[rev-vdW-DF2] Bi1 Cu1 Se1 Te1 in R-3m, no. 166: formation energy from the elements = -0.2 eV per atom
[HSE06] Bi2 La4 Sb2 Sc3 Zr1 in C2, no. 5: formation energy from the elements = -0.9 eV per atom
[LDA] BaAgCuSb2 in P4/nmm, neutral Sb vacancy (5-fold site), 30-atom cell, from the pure elements (remark: doubtful: it includes the strain energy of another functional's geometry): defect formation enthalpy ΔH_f = 2.8 eV
[PET-OMat-S (machine-learned potential)] Bi2 La3 Se1 in P-3m1, no. 164: lowest zone-centre optic mode frequency (negative when imaginary) = 59.69 cm⁻¹
[r2SCAN] Mg4 Sr3 Y1 in P4/mmm, no. 123, neutral native Sr interstitial, simulation box of 32 atoms: density of states N(E) averaged over approximately E_F ± 0.4 eV = 0.823 states/eV per atom
[r²SCAN+rVV10] Fe3Si4 in C2/m, (010) surface, 3.6 Å film: net spin moment = 1.1 Bohr magnetons per atom
[PBEsol+U] MoW3Os2Te8 in P1 (remark: doubtful: it includes the strain energy of another functional's geometry): mixing enthalpy with respect to P-1 Mo2OsTe4 and P-1 W2OsTe4 = -4.763 meV atom⁻¹
[r2SCAN] Ba1 Br2 O6 in C2/c, no. 15, neutral vacancy on the O sublattice (site 1 of 3), 36-atom cell, chemical potentials of the pure elements: defect formation enthalpy ΔH_f = 0.7 eV
[HSE06] Ge7 S1 Se2 Te4 in Cm, no. 8, neutral antisite Ge on the Se sublattice (3-fold site), simulation box of 42 atoms: calculated largest spacing between adjacent energy levels near the Fermi level = 0.449 eV
[r2SCAN] B1 Bi2 Pd6 in Fm-3m, no. 225, (111) facet, 19.3 Å slab: mean nearest-neighbour distance = 2.293 Å, film thickness t from the outermost nuclear positions = 17.44 Å, closest atom–atom distance = 2.074 Å
[PET-OMat-S (machine-learned potential)] MoWNi4Si6 in Pm: formation energy from the elements = -0.4 eV per atom
[r2SCAN] Ga1 Pd1 Ru2 Sc4 in R-3m, no. 166, (11-20) facet, 11.4 Å slab: density of states N(E) averaged over approximately E_F ± 0.2 eV = 0.607 states/eV per atom
[r2SCAN] Ag1 Pd1 Zr1 in I4mm, no. 107, (110) facet, 9.8 Å slab: γ_surf = 1.5 J m-2
[r2SCAN] Cu1 P1 Y1 in I41md, no. 109, (110) facet, 5.5 Å slab: calculated energy band gap = 0.2 eV
[HSE06] H1 In1 K1 in R-3m, no. 166, neutral vacancy on the K sublattice, simulation box of 24 atoms (remark: doubtful): net μ_spin per cell = 0.000 μ_B, max. atomic spin moment m_s = 0.000 μ_B
[r2SCAN] Ag2 Br2 Cl3 Cs3 in I4/mmm, no. 139, (100) facet, 7.7 Å slab: γ_surf = 0.2 J m-2
[r2SCAN] Ag1 Sc4 Zn5 in P4/mmm, no. 123: average volume per atom = 18 A^3/atom
[HSE06] Ge1 Mg2 O8 Sn2 in C2/m, no. 12, neutral vacancy on the O sublattice (next to 3 Mg and 1 Sn), simulation box of 26 atoms: average outward relaxation of the first-neighbor shell around the defect = 0.012 Å, largest atomic shift in the host crystal = 0.374 Å
[PBEsol+DMFT] Ti2PdZn in F-43m: largest persistent d-electron local moment in the paramagnet = 1.221 μ_B, largest instantaneous d-shell moment m_inst = 2.002 μ_B
[HISS] V6MoFe in Pm-3, neutral Mo vacancy, 32-atom cell: density of states N(E) averaged over approximately E_F ± 0.4 eV = 0.710 states/eV per atom
[mTASK] BaPd2Sn2 in P4/nmm, (100) surface, 9.5 Å film: calculated energy band gap = 0.0 eV
[HSE06] Ag4 Ba2 In1 Sn3 in C222, no. 21, substitutional Cd on the Sn site (5-fold site), 1 out of 9: density of states N(E) averaged over approximately E_F ± 0.4 eV = 0.422 states/eV per atom
[r2SCAN] calcium orthovanadate (Ca3V2O8) in C2/m, no. 12, substitutional Hf on the vanadium site, 1 out of 8: net μ_spin per cell = 1 μ_B, max. atomic spin moment m_s = 0.660 μ_B
[rMS-RPBEl] P2 Sb1 Ti5 in I4/mcm, no. 140, substitutional Cl on the P site, 25% Cl-doped: density of states N(E) averaged over approximately E_F ± 0.4 eV = 0.577 states/eV per atom
[HLE17] Ge1 Si2 Sn1 in Ama2, no. 40, (100) facet, H-passivated thin film, t = 12.1 Å: calculated minimum direct band gap = 1.278 eV
[PBEsol] Ca2 Ga1 P3 Pd7 in I-4m2, no. 119, neutral antisite Pd on the P sublattice (4-fold site), 26-atom cell, chemical potentials of the pure elements: defect formation enthalpy ΔH_f = 3.0 eV
[r2SCAN] Li1 O4 Rb2 V1 in Cmc21, no. 36: lattice parameter a = 5.858 Å, unit cell dimension b = 11.71 Å, c-axis lattice parameter = 7.868 Å [experiment: a = 5.879, b = 11.701, c = 7.933 Å (diffraction, on the paper's own axes)]
[PBEsol+DMFT] V2NbMoTe8 in Pmm2: largest persistent d-electron local moment in the paramagnet = 0.906 μ_B, largest instantaneous d-shell moment m_inst = 2.065 μ_B, m*/m_band = 1.719
[HSE06] Ge1 Si3 V1 W1 in Amm2, no. 38, substitutional Fe on the W site, 1 out of 6: density of states N(E) averaged over approximately E_F ± 0.4 eV = 0.245 states/eV per atom
[MGGAC] Cu1 Nb2, (101) film, ≈8 Å thick, Cu → Ag substitution at the outermost Cu sites: vacuum work function = 4.2 eV
[r²SCAN+rVV10] monoclinic aluminum niobate, substitutional Ta on the Nb site, 1 out of 6 (remark: doubtful: it includes the strain energy of another functional's geometry): substitution energy = -1.2 eV
[rVV10] 1T-vanadium diselenide: lattice parameter a = 3.416 Å, c-axis lattice parameter = 6.177 Å [experiment: a = 3.355, c = 6.134 Å (CdI2 type)]